Computed values

Hf6SiAs2 [P3]
functional: r²SCAN
mean atomic volume: 18.9 Å³/atom

Cu8SnGe [P422]
functional: r²SCAN
mean atomic volume: 14.1 Å³/atom

Nb3WCN2 [Imm2]
functional: r²SCAN
mean atomic volume: 11.8 Å³/atom

Pb4Sn3Te7 [R3m]
functional: PBEsol
mean atomic volume: 32.4 Å³/atom

C3H12AlN [R3m], under 3 GPa pressure
functional: optB88-vdW
mean atomic volume: 7.8 Å³/atom

W3B4 [Immm]
functional: r²SCAN
mean atomic volume: 9.6 Å³/atom

TaMoSi3C5 [P3m1]
functional: SCAN+rVV10
mean atomic volume: 11.5 Å³/atom

elemental sulfur (S) [P3_221], +1% strain applied along the [0001] axis
functional: r2SCAN+D3(BJ)
mean atomic volume: 24.0 Å³/atom
measured: unstrained S (Fddd): volume = 25.32 Å³/atom (diffraction)

SrMg5Pb2O [Cm]
functional: MACE-MPA-0 (machine-learned potential)
mean atomic volume: 22.6 Å³/atom

Fe3PtNi2 [Cmmm]
functional: SevenNet-0 (machine-learned potential)
mean atomic volume: 12.0 Å³/atom

Sc4AsTeSe3 [P-1], P-1 site ordering, fraction of unlike pairs = 44%
functional: r²SCAN
mean atomic volume: 23.5 Å³/atom

Ti4Se7Te [P3m1]
functional: rVV10
mean atomic volume: 23.2 Å³/atom

TaNiCo2 [P4/mmm]
functional: PET-OMat-S (machine-learned potential)
mean atomic volume: 12.1 Å³/atom

Nb2Sn3Ge [Fdd2]
functional: PET-MAD-S 1.6 (machine-learned potential)
mean atomic volume: 21.3 Å³/atom

ZrSnPtSe3Te3 [Cm], biaxially strained by +2.4% in the (100) plane
functional: r2SCAN+D3(BJ)
mean atomic volume: 27.3 Å³/atom

BeHgZn2Se4 [R3m], +1% uniaxial strain along [0001]
functional: r²SCAN
mean atomic volume: 23.0 Å³/atom

Zn3NbAu4 [P4/mmm]
functional: PBEsol
mean atomic volume: 15.7 Å³/atom

TaNi3AlGa [P4mm]
functional: PET-OMat-S (machine-learned potential)
mean atomic volume: 12.9 Å³/atom

magnesium zirconium trioxide (MgZrO3) [P4mm]
functional: PBEsol
mean atomic volume: 13.9 Å³/atom

carbon bisulfide (CS2) [Cmce], under 1 GPa pressure
functional: r2SCAN+D3(BJ)
mean atomic volume: 23.2 Å³/atom

CdMnSe2 [R3m]
functional: r²SCAN
remark: not the ground state
mean atomic volume: 27.3 Å³/atom

C8H14O6Se2 [P-1]
functional: HSE06+D3
mean atomic volume: 9.4 Å³/atom

PdCo2NiGe4 [Pm]
functional: LDA
mean atomic volume: 13.3 Å³/atom

Li3In2 [R-3m], biaxially strained by -0.5% in the (0001) plane
functional: r²SCAN
mean atomic volume: 18.6 Å³/atom
measured: unstrained Li3In2 (R-3m): volume = 19.18 Å³/atom (diffraction)

rhombohedral KNbO3 [R3m], -1.5% biaxial strain in the (11-20) plane
functional: r2SCAN+D3(BJ)
mean atomic volume: 12.6 Å³/atom
measured: unstrained KNbO3 (P4mm): volume = 12.98 Å³/atom (diffraction)

C6H16Cu2N2O12 [P-1], under 1.5 GPa pressure
functional: HSE06+D3(BJ)
mean atomic volume: 8.5 Å³/atom
measured: C6H16Cu2N2O12 (P-1) at ambient pressure: volume = 9.22 Å³/atom (293 K, diffraction)

bcc molybdenum
functional: r²SCAN
mean atomic volume: 15.7 Å³/atom
measured: volume = 15.58 Å³/atom (diffraction)

Zn3CuO [Pm-3m]
functional: LDA
mean atomic volume: 12.8 Å³/atom

PbHgSe2 [P4/mmm]
functional: PET-OMat-S (machine-learned potential)
mean atomic volume: 27.4 Å³/atom

Cu2ZnGeTe4 [C2]
functional: PBEsol
mean atomic volume: 26.5 Å³/atom

NaCu2AsSe4 [P-42m]
functional: r²SCAN
mean atomic volume: 24.1 Å³/atom

C12H12Br4CuN2 [P-1], biaxially strained by +0.8% in the (100) plane
functional: r2SCAN+D3(BJ)
mean atomic volume: 12.1 Å³/atom
measured: unstrained C12H12Br4CuN2 (P-1): volume = 12.62 Å³/atom (120 K, diffraction)